DFT results

When the (110) surface plane of Co-Pt-Zn compound CoPtZn2 [No. 225] (6.2 Å thick) is calculated with HSE06, the calculated band gap E_g is 0.0 eV.

When the (100) surface plane of Ir-Rh-Al compound Ir3RhAl4 [No. 139] (4.2 Å thick) is calculated with HSE06 (remark: doubtful: it includes the strain energy of another functional's geometry), the γ_surf is 2.4 J m⁻².

When Zn3MgSeTe3 [No. 25] is calculated with LDA (remark: doubtful: it includes the strain energy of another functional's geometry), the formation energy is -0.6 eV per atom.

When GaPd (P213) is measured, a = 4.897 Å (295 K, diffraction). We ran r²SCAN on FeSi-type GaPd and found that its a-axis length is 4.904 Å.